Calculated properties

crystal, space group, system, measured, functional, calculated band-gap energy [eV]
Ba₃Sb₂O₈, No. 166, -1.2% biaxial strain in the (0001) plane, -, DSH, 6.48
ZrScInAl, No. 139, -, -, TPSS, 0.00
MoW3, P2/m, -, -, HSE06, 0.00
VWRhPt, No. 47, +4.5% shear strain between [100] and [001], -, HSE06, 0.00
Ti₄TaV₃Mn₂, No. 38, +1% uniaxial strain along [100], -, HSE03+SOC, 0.00
Hf₃NbC₂N₂, No. 187, -, -, HSE06, 0.00
CaIn2Te4, Cccm, -, -, TASK, 1.50
hexagonal Y₂O₃, No. 164, "+2.25% uniaxial strain along [1-100], other dimensions held", "unstrained Y2O3 (bixbyite, Ia-3): band gap 5.5 eV", revTPSS, 4.15